Al3PAsSb (P3m1) (+0.75% shear strain between [0001] and [11-20]) was studied in GW (G₀W₀@PBE), where its calculated electronic band gap equals 1.03 eV.
ZnPbTe2 (P-4m2) (constrained to the CdZnTe2 lattice) was studied in DFT-LDA (remark: without LO-TO splitting), where its top zone-centre optical mode equals 227 1/cm.
InBGe (P63/mmc) was studied in DFT (PBE), where its formation enthalpy equals 0.42 eV atom⁻¹.
Within DFT (PBEsol), an isolated sheet of PtAsF (uniaxial ΔL/L0 = +0.75% along the in-plane direction orthogonal to a shortest lattice vector) (remark: without LO-TO splitting) is found to have a top zone-centre optical mode of 342 1/cm.
In experiments on SiO2 (P42/mnm), the optical gap is 8.75 eV (single crystal, 290 K, optical absorption threshold). Within DFT-LDA, beta-quartz silicon dioxide is found to have a calculated direct band gap of 5.635 eV.
Within LAK, Co6PtFe (P4/mmm) is found to have a net magnetization of 1.84 Bohr magnetons per atom.
Within r2SCAN meta-GGA, ZnMgSi2As4 (I-4) is found to have a mean atomic volume of 22.4 Å³/atom.
ordered Ge0.75Si0.25O2 (P2) was studied in HSE06@PBE, where its calculated electronic band gap equals 4.38 eV.